DFT results

[LDA] ordered Sn0.2Ge0.8Te (R3m, No. 160): E_f = -0.10 eV atom⁻¹
[PBE+D3] ordered HgSe0.5Te0.5 (R3m, No. 160), Ga substituting for Hg (next to 3 Se and 1 Te), 1 in every 14 substituted (remark: doubtful: it includes the strain energy of another functional's geometry): substitution energy E_sub = -0.51 eV
[PBE] ordered GaP0.5Sb0.5, thin (11-20)-oriented layer, parent-cubic {110} orientation, with a thickness of about 8 Å: theoretical Eg = 0.88 eV
[PBE] (001)-oriented CoNiGeSi surface (P21/m, No. 11), t_film = 17.5 Å: work function = 4.43 eV
[r2SCAN+rVV10] rucklidgeite (PbBi2Te4), two-dimensional crystal, 1-layer: valence band maximum below the vacuum level = 5.61 eV
[PBE+D3(BJ)] Hf3ZrSSe7 (Cm, No. 8): lattice parameter a = 13.68 angstrom, b = 3.711 angstrom, lattice parameter c = 12.83 angstrom, density = 6.993 g/cm³, average nearest-neighbor distance = 2.636 angstrom, β (conventional cell) = 118.0 degrees
[Tersoff (force field)] (10-10)-oriented GaN surface, t_film = 8.4 Å: γ_surf = 1.83 J/m2
[LDA] (11-20)-oriented ordered Hg0.8Zn0.2S surface (R3m, No. 160), t_film = 6.2 Å: valence band maximum below the vacuum level = 5.85 eV
[r²SCAN] ScGe2SbS5 (P3m1), sheet, 2 layers: theoretical Eg = 0.00 eV
[LDA] (11-20)-oriented Al2CS surface (P3m1, No. 156), t_film = 5.2 Å: E_vac − E_CBM = 4.01 eV
[PET-OMat-S (machine-learned potential)] Cd2SeTe (R3m), neutral Se-on-Te antisite, under -1.2% of biaxial strain in the (0001) plane ({111} on the underlying cubic axes), 28-atom cell, from the pure elements: E_form = -0.41 eV
[r2SCAN+rVV10] 3R-WS2, two-dimensional crystal, N = 4 layers (remark: doubtful): valence band maximum below the vacuum level = 5.11 eV [measured: WS2 (R3m): ionisation energy = 5.74 eV (film, 1 layer)]